DFT results

crystal; symmetry; case; functional; remark; result; measured
CsSr3Nb8O16; P-1; -; r2SCAN; -; ΔEf -2.8 eV/atom; -
ZnFe2(SeO3)4; Pc, monoclinic; -; r2SCAN+U; -; "shear modulus 27 GPa; Young's modulus E 69 GPa"; -
Bi13O20; P23; -; HSE06; -; average volume per atom 17 Å³ per atom; Bi13O20 (I23): volume 16.32 Å³/atom (diffraction)
Mn2SiO5; Pnnm, orthorhombic; -; HSE06; -; theoretical electronic band gap 3.0 eV; -
anti-NiAs-type niobium(III) nitride; -; ISPIN = 1; r2SCAN; -; "ρ 8.33 g/cm^3; cohesive energy per atom 6.91 eV/atom; DOS(EF) 0.173 per eV per atom"; NbN (phase not stated): density 8470 kg/m³, cohesive energy 7.51 eV per atom
LiZnGeO2(BO3); Pbam; -; r2SCAN; -; theoretical lowest direct bandgap 3.73 eV; -
MgRh2IrGaGe; Pnma; (001) surface; r2SCAN; on (001), O next to Mg and Rh, H to Ir; r²SCAN co-adsorption energy of adjacent H2O fragments -0.93 eV; -
Cu2Hg2Be3SiTe8; C2, monoclinic; -; r2SCAN; -; "shear modulus 25 GPa; Young's modulus E 65 GPa"; -
In2SeS; P3m1; -; rev-vdW-DF2; -; net magnetic moment μ 0.0 Bohr magnetons per atom; -
MnN; C2; -; r2SCAN; -; average volume per atom 9 Å³ per atom; -
HfTi2N3; P-3m1, trigonal; -; r2SCAN; -; ΔEf -1.9 eV/atom; -
tulameenite (FePt2Cu); -; -; r2SCAN; -; net magnetic moment μ 0.0 Bohr magnetons per atom; -
iron monoxide (FeO); C2/m, monoclinic; -; r2SCAN; -; K0 166 GPa; FeO (wüstite, Fm-3m): bulk modulus 154 GPa (isothermal, high-pressure XRD)
(1 1 1)-oriented Ba2PdGeSi2 surface; Pmm2, orthorhombic; -; RPA, on RPBE's structures; -; E_ads^RPA(CO) -0.71 eV; -
Ti2Os3Si; Cmcm; -; r2SCAN; -; theoretical lowest direct bandgap 0.10 eV; -
strontium monoxide (SrO); P63/mmc, hexagonal; (11-216) surface; r2SCAN; on (1 1 −2 16), C next to Sr, H to O and Sr; "dissociative adsorption barrier of gas-phase CH4 (r2SCAN) 0.34 eV; Ea(CH4* dissociation, r2SCAN) 0.54 eV; r2SCAN transition-state energy for CH4 dissociation 0.34 eV"; -
(0 0 1)-oriented NiPt3 surface; P-1, triclinic; slab: large; r2SCAN; -; "r²SCAN adsorption energy of H -0.36 eV; r²SCAN adsorption energy of S -1.10 eV; E_ads(H) − E_ads(S) (r2SCAN) 0.74 eV"; -
Ra2P; I-42d, tetragonal; -; r2SCAN+D4; -; K0 20 GPa; -
CaB5C2N2H3; Cm, monoclinic; -; HSE06; -; "theoretical lowest direct bandgap 3.16 eV; ρ 2.12 g/cm^3; decomposition energy (negative if stable) 68 meV per atom"; -
(1 3 1)-oriented Mg2Cu surface; Fddd, orthorhombic; -; r2SCAN; -; surface energy per unit area 1.1 J m-2; -
BaIrAs2; Cmcm, orthorhombic; -; r2SCAN; -; "ρ 8.66 g/cm^3; decomposition energy (negative if stable) 46 meV per atom; cohesive energy per atom 4.57 eV/atom; DOS(EF) 0.35 per eV per atom"; -
Pb4B6O13; I-43m, cubic; -; a calculation of effective masses (r2SCAN on HSE06's structure, without spin-orbit coupling); -; "DOS effective mass of electrons mde 0.86 m_e; hole density-of-states effective mass 22.89 m_e; avg. mh* 8.29 m_e; minimum energy separation to the next conduction band for states near the CBM 0.00 eV; m*e along the lightest axis 0.55 m_e; heaviest principal electron mass 0.55 m_e"; -
Hf4Pt4InSn3; P-43m, cubic; -; r2SCAN; -; ΔEf -1.0 eV/atom; -
MnV2Se3; P63/mmc, hexagonal; neutral Mn monovacancy, in the manganese-rich limit; r2SCAN; -; defect formation enthalpy ΔHf 1.2 eV; -
Sr4GeSi; R-3m; -; LAK; -; ΔEf -0.5 eV/atom; -
(0 1 0)-oriented Cu6Zn7Al4Se8S8 surface; P1, triclinic; -; r2SCAN; -; surface energy per unit area 0.5 J m-2; -
(1 0 0)-oriented AlCr2O5 surface; Cmcm, orthorhombic; -; r2SCAN; -; surface energy per unit area 1.1 J m-2; -
NiCo4Te10; C2/m, monoclinic; -; PBEsol; -; K0 73 GPa; -
magnesium ferrite (MgFe2O4); P2/c, monoclinic; (0 1 0) surface; r2SCAN; -; surface energy per unit area 1.7 J m-2; -
Sc2ZrNi4Si4; Immm, orthorhombic; -; r2SCAN; -; K0 161 GPa; -
CdP2O6N2H6; P-3, trigonal; -; r2SCAN+D4; -; average volume per atom 9 Å³ per atom; -
LaAgTi2O6; R32, rhombohedral; element: O, temperature: 1200, vacancies: 2; PET-MAD corrected by r2SCAN, by classical dynamics; -; "log₁₀ D*(O) (value or upper bound, 1200 K, 2% O vacancies, MD with a DFT-corrected MLIP) -6.28 cm²/s; log₁₀ of the 1200 K O ionic conductivity σ (O vacancy fraction 2%, may be an upper limit) -0.72 log₁₀ of S/cm; Ea for O diffusion (2% O-site vacancies, DFT-corrected MLIP-MD) 0.47 eV"; -